DFT results

2H-TaS2 (P63/mmc) | SevenNet-l3i5 (machine-learned potential) (remark: doubtful: it includes the strain energy of another functional's geometry) | ΔH_f -1.0 eV/atom; vs experiment: formation enthalpy = -354 kJ/mol (powder, Kubaschewski's thermochemical tables)
cubic Cd3Pd (Pm-3m) | MACE-MPA-0 (machine-learned potential) | average volume per atom 19 Å³/atom
hexagonal Ir3LaGeSi (P6/mmm), -4.5% (0001) biaxial strain | GGA-PBEsol | cell parameter a 5.351 Å | lattice parameter c 7.757 Å | volumetric mass density 14.09 g cm⁻³ | average distance from each atom to its closest neighbor 2.556 Å | minimum distance from La to its nearest neighbors 3.089 Å | distance from lanthanum to the furthest atom in its first coordination sphere 3.879 Å
Mg3PH3 (Pm-3m) | DFT-LDA | directionally averaged hole effective mass (harmonic mean) 0.700 m_0
tetragonal Pt2Co2Fe (I4/mmm), lattice fixed to that of FeCo2Ni2 | TPSS | total magnetic moment per atom 1.2 μ_B/atom
monoclinic Lu2La2N3F3 (Pm) | r²SCAN | effective mass of electrons 0.78 m_0
monoclinic CuCo (C2/m) | LAK | average DOS within approximately ±0.2 eV of the Fermi level 0.560 states/eV per atom | mean magnitude of the group velocity on the Fermi surface 4.147 10⁵ m/s | spin polarization P close to the Fermi level -51.70 % | maximum local spin moment 1.909 μ_B
chalcopyrite ZnGeAs2 | GGA-PBE | average volume per atom 24 Å³/atom; vs experiment: volume = 22.40 Å³/atom (diffraction)